How well do first-principles methods describe Lu2Te4O11 (C2/c)?

### Volume
| source | value | notes |
|---|---|---|
| HSE06 | 14.34 Å³/atom | calculated |
| r2SCAN | 14.13 Å³/atom | calculated |
| r2SCAN+rVV10 | 13.79 Å³/atom | calculated |
| lab | 13.98 Å³/atom | 293 K, diffraction |